{"compound": "ordered CdS0.5Te0.5", "space_group": "#156", "system": "+3% biaxial strain in the (0001) plane", "method": "LDA", "lowest optical-branch frequency at the BZ center (negative for an imaginary mode) [1/cm]": 32.20}
{"compound": "ordered W0.5Mo0.5O3", "system": "nanosheet, -2% biaxial strain in its plane", "method": "GGA-PBE", "remark": "doubtful: the gap is so narrow that the bands may be crossed or inverted", "calculated minimum direct band gap [eV]": 1.000}
{"compound": "NaAsTe2", "space_group": "#127", "method": "LDA", "N(E) within ~0.2 eV of EF [states/eV per atom]": 0.777}
{"compound": "CaHF", "space_group": "#216", "method": "GGA-PBEsol", "enthalpy of formation [eV atom⁻¹]": -2.26}
{"compound": "beta-quartz SiO2", "method": "HSE06", "calculated bandgap [eV]": 7.25, "measured": "SiO2 (P3121): band gap 8.6 eV (XPS valence edge plus core-level electron energy loss onset)"}
{"compound": "CoCuSn8", "space_group": "#21", "method": "SevenNet-l3i5 (machine-learned potential)", "lowest optical-branch frequency at the BZ center (negative for an imaginary mode) [1/cm]": 35.30}
{"compound": "Pb3ZrTi2O9", "space_group": "P4mm", "system": "+1.2% biaxial strain in the (100) plane", "method": "GGA-PBE", "average volume per atom [A^3/atom]": 14.7}
{"compound": "ErCo2In3", "space_group": "Cmcm", "method": "GGA-PBE", "unit cell dimension a [Å]": 9.230, "unit cell dimension b [Å]": 8.756, "lattice parameter c [Å]": 5.698}
{"compound": "TaSnSe4", "space_group": "#10", "method": "PBE+D3(BJ)", "average volume per atom [A^3/atom]": 24.2}
{"compound": "HfTaSe4", "system": "nanosheet, +3% biaxial strain in its plane", "method": "GGA-PBE", "lowest optical-branch frequency at the BZ center (negative for an imaginary mode) [1/cm]": 56.20}
{"compound": "ordered In0.5Al0.5As0.5Sb0.5", "space_group": "#6", "method": "HSE06", "calculated minimum direct band gap [eV]": 0.701}
{"compound": "CuBr", "space_group": "Pa-3", "system": "at 6 GPa", "method": "PET-OMAD-S (machine-learned potential)", "lowest optical-branch frequency at the BZ center (negative for an imaginary mode) [1/cm]": 35.13}